First-principles data

At the HSE06 level, a two-dimensional structure of Ge3H shows an ionization potential of 4.73 eV.
At the PET-OMat-S (machine-learned potential) level, a neutral Ru antisite on the Al site in AlRu2Ti [P4/mmm] (32-atom cell, from the pure elements) shows a formation enthalpy of 2.40 eV.
At the revPBE level, a (110) surface slab of Fe3Ga (about 8 Å thick, with Ru for the outermost Fe) shows a net spin moment of 0.90 μB per atom.
At the vdW-DF-cx level, the thortveitite-type O7Si2Y2 (110) surface (5.4 Å film) shows an ionization potential of 5.96 eV.
As measured, undoped In2Se4Zn (defect chalcopyrite, I-4) has a band gap of 1.82 eV (298 K). At the optB88-vdW level, a Cd substitutional on In (site 1 of 2) in defect chalcopyrite In2Se4Zn (under +0.75% of biaxial strain in the (001) plane, 25% Cd) shows a calculated largest Eg near the Fermi energy of 0.825 eV and a calculated gap between the highest occupied and lowest unoccupied levels of 0.000 eV.
At the optB86b-vdW level, Sn substituting for Ge in WGe2 [I4/mmm] (1 in 18) (remark: doubtful: it includes the strain energy of another functional's geometry) shows a ΔE_sub of 0.80 eV.
At the PBE level, the (110) surface of Fe3Co2Ni [P4/mmm] (8.1 Å film) (remark: doubtful) shows a spin polarization around the Fermi energy of -63.21 %.
According to SevenNet-0 (machine-learned potential), neutral B in an interstitial position in Al4CoNi3 [Im-3m] (32-atom cell, from the pure elements) has a formation enthalpy of 2.04 eV.
At the PBE+D3(BJ) level, a sheet of CdBiO2Cl [P21/m] (2 layers) shows an ionization potential of 7.07 eV.
At the PET-MAD-S 1.6 (machine-learned potential) level, Hf4TiC5 [C2/m] shows an enthalpy of formation of -1.09 eV atom⁻¹.
At the r2SCAN level, an Al substitutional on Fe in γ-FeH2Ti [Cmmm] (25% Al) (remark: doubtful) shows a density of states within about 0.4 eV of the Fermi energy of 0.399 states/eV per atom, a spin polarization around the Fermi energy of -2.64 %, a total spin moment ms of the cell of 1.923 μB and a largest local spin magnetic moment μ_spin of 2.136 μB.
At the PET-OMat-S (machine-learned potential) level, the CdSb4 (001) surface [P21/c] (4.5 Å film) shows a surface energy per unit area of 0.24 J m-2.
According to MS2, a neutral Ga-on-Al antisite in Ga3AlP2As2 [R3m] (32-atom cell) has a calculated largest Eg near the Fermi energy of 1.409 eV and a calculated gap between the highest occupied and lowest unoccupied levels of 1.409 eV.
At the PET-OMat-S (machine-learned potential) level, the HfN2Ti (110) surface [P4/mmm] (4.4 Å film) shows a surface energy per unit area of 1.16 J m-2.
According to PW91, Al8CoCu2Ru [I4/mmm] (remark: doubtful: it includes the strain energy of another functional's geometry) has an energy of mixing ΔE_mix (reference states: RuCuAl4 and CoCuAl4, both in space group P4/mmm) of 4.764 meV/atom.
According to HSEsol, a two-dimensional structure of Al2SSe has a calculated energy band gap of 2.73 eV.
According to PBEsol, CuHf2 [C2/m] has a density of 12.76 g/cm^3, an average nearest-neighbour interatomic distance of 2.610 Å, an a-axis lattice constant of 10.43 Å, a b-axis length of 3.181 Å, a c-axis lattice parameter of 7.958 Å and a ∠(a, c) of the conventional cell of 124.0 deg.
At the PBE level, Ge2Si2TiV [F222] shows a volume per atom of 14.5 Å³/atom.
According to WC, Zn2STe [P3m1] has a volume per atom of 23.4 Å³/atom.
At the LDA level, a (10-10) surface slab of CdO (about 12 Å thick, with Mg for the outermost Cd) shows an E_vac − E_CBM of 4.92 eV.
At the PET-OMAD-S (machine-learned potential) level, a Cd substitutional on In (site 1 of 3) in GaInSb2 [P1] (1 in 6) shows a ΔE_sub of 0.42 eV.
At the PBEsol level, Cu2NbTi [P4mm] shows a calculated energy band gap of 0.00 eV.
According to PBEsol, a neutral missing Sr atom (8-fold site) in Ir2O7Sr3 [Ccce] (48-atom cell, from the pure elements) has a formation enthalpy of 5.88 eV.
At the PBE level, AlGaN2 [R-3m] shows an a-axis lattice constant of 2.951 Å, a c-axis lattice parameter of 14.46 Å, a density of 5.696 g/cm^3, an average nearest-neighbour interatomic distance of 2.071 Å and a minimum nearest-neighbour distance of 2.055 Å.
In experiments on FeGa3 (P42/mnm), the formation enthalpy is -99.2 kJ/mol (powder, 298 K, direct synthesis calorimetry). According to SCAN, FeGa3 [P42/mnm] (remark: doubtful: it includes the strain energy of another functional's geometry) has an enthalpy of formation of -0.19 eV atom⁻¹.
According to PBE, the Cu3Ni2 (10-11) surface [R-3m] (6.4 Å film) has a work function of 4.74 eV.
According to PET-MAD-S 1.6 (machine-learned potential), the Ga3Y (0001) surface [P63/mmc] (9.0 Å film) has a surface energy per unit area of 0.94 J m-2.
According to PBE, the AgInS2 (11-20) surface [R-3m] (5.7 Å film) has a surface energy per unit area of 0.60 J m-2.
At the PBEsol level, the Ge2Si2TaTi (110) surface [F222] (8.5 Å film) shows an average nearest-neighbour interatomic distance of 2.537 Å, a separation of the film's two opposite outermost atomic planes of 7.662 Å and a minimum nearest-neighbour distance of 2.492 Å.
At the PBE level, the (11-20) surface of AgAl [R-3m] (10.4 Å film) shows a surface energy per unit area of 0.81 J m-2.
At the r2SCAN+rVV10 level, a K substitutional on Na (site 3 of 3) in BrCl4Na5 [C2/m] (1 in 15) (remark: doubtful: it includes the strain energy of another functional's geometry) shows a ΔE_sub of -0.01 eV.
According to PBEsol, the (10-10) surface of AuZn [P63/mmc] (10.2 Å film) has a density of states within about 0.2 eV of the Fermi energy of 0.173 states/eV per atom.